## rutile SnO2 in P42/mnm, +1.5% biaxial strain in the (001) plane
AM05 results
volume: 13 Å³ per atom
experiment: unstrained SnO2 (P42/mnm): volume = 11.92 Å³/atom (diffraction)